## tetragonal LaReN2 (I-42d)
DFT (PBE) results
net magnetization: 0.00 μB per atom

## monoclinic Mg5BeN4 (Pm)
r2SCAN meta-GGA results
net magnetization: 0.00 μB per atom

## Ba2MnSbO6 (I4/mmm)
DFT (PBE) results
net magnetization: 0.40 μB per atom

## monoclinic CoMnSi2N4 (Pc)
r2SCAN meta-GGA results
net magnetization: 0.25 μB per atom

## tetragonal CsCoF4 (P4/mmm)
r2SCAN meta-GGA results
net magnetization: 0.00 μB per atom

## tetragonal Th5O8Se2 (I4/mmm)
r2SCAN meta-GGA results
net magnetization: 0.00 μB per atom

## triclinic Li2CoFe4O8 (P1)
r2SCAN+U results
net magnetization: 0.20 μB per atom

## Mg3CuB4 (P-6m2)
r2SCAN meta-GGA results
net magnetization: 0.00 μB per atom

## tetragonal NaFeO2 (I-42d)
HSE06 hybrid DFT results
net magnetization: 0.00 μB per atom
experimental value: NaFeO2 (R-3m): saturation moment per atom 1.25 μB (in a saturating field, pulsed-field magnetization to 25 T)

## CuFeS2 (P-42m)
r2SCAN meta-GGA results
net magnetization: 0.00 μB per atom

## orthorhombic Cs2MnS2 (Ibam)
DFT (PBE) results
net magnetization: 0.00 μB per atom

## monoclinic KCrCl3 (C2/c)
r2SCAN+U+rVV10 results
net magnetization: 0.80 μB per atom

## orthorhombic ScIrSi (Pnma)
DFT (PBE) results
net magnetization: 0.00 μB per atom

## hexagonal LuRu3Be2 (P6/mmm)
r2SCAN meta-GGA results
net magnetization: 0.00 μB per atom

## LiBS2 (Pna21)
DFT (PBE) results
net magnetization: 0.00 μB per atom

## K4CuO4 (I-4)
r2SCAN meta-GGA results
net magnetization: 0.00 μB per atom

## G-phase Zr6Ni7Al16
r2SCAN meta-GGA results
net magnetization: 0.00 μB per atom

## rhombohedral NbSCl (R3m)
r2SCAN+rVV10 results
net magnetization: 0.00 μB per atom

## triclinic YFe2S4 (P-1)
r2SCAN meta-GGA results
net magnetization: 0.00 μB per atom

## rhombohedral Ta2Co3Ni (R-3m)
r2SCAN meta-GGA results
net magnetization: 0.88 μB per atom

## rhombohedral Na2LaIO6 (R-3)
r2SCAN+rVV10 results
net magnetization: 0.00 μB per atom

## cubic BeAl2S4 (Fd-3m)
HSEsol results
net magnetization: 0.00 μB per atom

## hexagonal Cs3As (P6_3/m)
r2SCAN+rVV10 results
net magnetization: 0.00 μB per atom

## orthorhombic LiSrGdTe3 (Cmcm)
DFT (PBE) results
net magnetization: 0.00 μB per atom

## orthorhombic V2WB4 (Immm)
DFT (PBE) results
net magnetization: 0.00 μB per atom

## orthorhombic Ti2CoIrP2 (Pmc2_1)
r2SCAN meta-GGA results
net magnetization: 0.00 μB per atom

## triclinic MnTcO3 (P-1)
r2SCAN+U results
net magnetization: 0.00 μB per atom

## orthorhombic TlScSb2O8 (Imm2)
r2SCAN+rVV10 results
net magnetization: 0.00 μB per atom

## LaSb (F-43m)
DFT (PBE) results
net magnetization: 0.00 μB per atom

## hexagonal Mn4FeSb5 (P6_3/mmc)
r2SCAN meta-GGA results
net magnetization: 1.78 μB per atom

## rhombohedral Ra2FePdO6 (R3m)
r2SCAN+U results
remark: the magnetic order is undecided
net magnetization: 0.40 μB per atom

## Ca6Pb2Sn (P-3m1)
DFT (PBE) results
net magnetization: 0.00 μB per atom